First-principles data

When Al2LiPd (#225) is calculated with PBEsol, the DOS near EF (about ±0.2 eV) is 0.225 states/eV per atom and the average Fermi velocity is 10.70 10⁵ m/s.

We ran PBEsol on RuSi2 (#225) (on the lattice of NiSi2) and found that its DOS near EF (about ±0.2 eV) is 0.610 states/eV per atom and its average Fermi velocity is 6.451 10⁵ m/s.

We ran optB86b-vdW on GePt2Si2 (#139) and found that its DOS near EF (about ±0.2 eV) is 0.257 states/eV per atom.

When FeMnPt2 (#47) is calculated with PBEsol (remark: not the ground state), the DOS near EF (about ±0.2 eV) is 0.897 states/eV per atom, the spin polarization near EF is -37.66 % and the maximum site-projected spin moment is 3.511 μ_B.

We ran optB88-vdW on AsMn2P2 (#194) and found that its DOS near EF (about ±0.2 eV) is 0.720 states/eV per atom.

We ran LDA on NiSi2 (Fm-3m) (-3% uniaxial strain along [110]) and found that its DOS near EF (about ±0.2 eV) is 0.296 states/eV per atom and its average Fermi velocity is 6.443 10⁵ m/s.

When ordered Si0.5Ge0.5 (#194) is calculated with r²SCAN, the DOS near EF (about ±0.2 eV) is 0.335 states/eV per atom and the average Fermi velocity is 11.82 10⁵ m/s.

We ran LAK on AlCo (#166) (+1% biaxial strain in the (0001) plane) and found that its DOS near EF (about ±0.2 eV) is 0.499 states/eV per atom, its average Fermi velocity is 4.648 10⁵ m/s, its spin polarization near EF is -44.51 % and its maximum site-projected spin moment is 1.569 μ_B.

We ran LDA (VWN) on IrRu (#164) and found that its DOS near EF (about ±0.2 eV) is 0.861 states/eV per atom and its average Fermi velocity is 5.340 10⁵ m/s.

We ran r²SCAN on WZr (#65) and found that its DOS near EF (about ±0.2 eV) is 1.165 states/eV per atom, its average Fermi velocity is 5.264 10⁵ m/s, its GH is 47.58 GPa, its modulus of elasticity (Hill average) is 130.8 GPa, its Poisson's ratio (Voigt–Reuss–Hill average) is 0.375 and its longitudinal wave speed cL in a polycrystal is 4.379 km s⁻¹.

When tetragonal O3RuSr (#140) is calculated with PBEsol, the DOS near EF (about ±0.2 eV) is 0.547 states/eV per atom, the spin polarization near EF is -18.72 % and the maximum site-projected spin moment is 1.094 μ_B. In experiments on O3RuSr (Pnma), the ordered moment is 1.4 μB (for Ru, neutron powder diffraction).

We ran PBE on C2CrTi (#166) (+1.6% biaxial strain in the (0001) plane) and found that its DOS near EF (about ±0.2 eV) is 0.552 states/eV per atom and its average Fermi velocity is 2.673 10⁵ m/s.

When HfN2Ta (#187) is calculated with MS2, the DOS near EF (about ±0.2 eV) is 0.322 states/eV per atom.

When NiRu3 (#71) (at 4.5 GPa) is calculated with LDA, the DOS near EF (about ±0.2 eV) is 1.091 states/eV per atom and the average Fermi velocity is 3.526 10⁵ m/s.

We ran rev-vdW-DF2 on MoSe6Ti2 (#12) and found that its DOS near EF (about ±0.2 eV) is 0.646 states/eV per atom.

We ran PBE on ordered Hf0.5Zr0.5 (#65) and found that its DOS near EF (about ±0.2 eV) is 1.635 states/eV per atom and its average Fermi velocity is 3.519 10⁵ m/s.

We ran PBE on Co5Cu3 (#187) (-2.4% biaxial strain in the (0001) plane) and found that its DOS near EF (about ±0.2 eV) is 0.802 states/eV per atom, its spin polarization near EF is -59.98 %, its maximum site-projected spin moment is 1.703 μ_B and its direction-averaged in-plane stress σip (positive for tension) is -10.84 GPa.

We ran r²SCAN on MoNbW2 (#10) (-1% biaxial strain in the (001) plane) and found that its DOS near EF (about ±0.2 eV) is 0.390 states/eV per atom, its average Fermi velocity is 7.926 10⁵ m/s, its total energy per atom referenced to zero strain is 4.579 meV atom⁻¹ and its direction-averaged in-plane stress σip (positive for tension) is -4.427 GPa.

When Na2PbSn (#194) is calculated with BLYP (remark: doubtful), the DOS near EF (about ±0.2 eV) is 0.379 states/eV per atom.

We ran r²SCAN on AlB2-type B2V (#191) (-3% biaxial strain in the (0001) plane) and found that its DOS near EF (about ±0.2 eV) is 0.393 states/eV per atom, its average Fermi velocity is 5.124 10⁵ m/s, its total energy per atom referenced to zero strain is 36.48 meV atom⁻¹ and its direction-averaged in-plane stress σip (positive for tension) is -25.98 GPa.

When MnFeCo6 (P4/mmm) (+1.6% biaxial strain in the (110) plane, other dimensions held) is calculated with PBE (remark: doubtful), the DOS near EF (about ±0.2 eV) is 1.181 states/eV per atom, the spin polarization near EF is -59.90 % and the maximum site-projected spin moment is 2.631 μ_B.

When ordered Sn0.375Si0.625 (#156) (on the lattice of Ge3Si5) is calculated with PBE, the DOS near EF (about ±0.2 eV) is 0.234 states/eV per atom.

When CHfN2Ti2 (#107) (-1.2% biaxial strain in the (001) plane) is calculated with PBEsol, the DOS near EF (about ±0.2 eV) is 0.307 states/eV per atom, the total energy per atom referenced to zero strain is 6.823 meV atom⁻¹ and the direction-averaged in-plane stress σip (positive for tension) is -8.906 GPa.

When CHfN4Zr4 (#160) (+3% biaxial strain in the (0001) plane, other dimensions held) is calculated with PBE, the DOS near EF (about ±0.2 eV) is 0.325 states/eV per atom, the total energy per atom referenced to zero strain is 36.85 meV atom⁻¹ and the direction-averaged in-plane stress σip (positive for tension) is 15.26 GPa.